PET-OMat-S (machine-learned potential) predicts that Cu4BeZnGe2Se6Te2 (Pm) (-1.6% biaxial strain in the (001) plane) has a volume of 22 Å³ per atom.
BEEF-vdW gives palladium (Im-3m) a volume of 16 Å³ per atom. In experiments on Pd (Fm-3m), the volume is 14.75 Å³/atom (diffraction).
HSE06+D3 predicts that Mg2Ga2S5 (P-3m1) (+1% biaxial strain in the (0001) plane) has a volume of 20 Å³ per atom.
SCAN predicts that calcium indate (I4/mmm) has a volume of 13 Å³ per atom.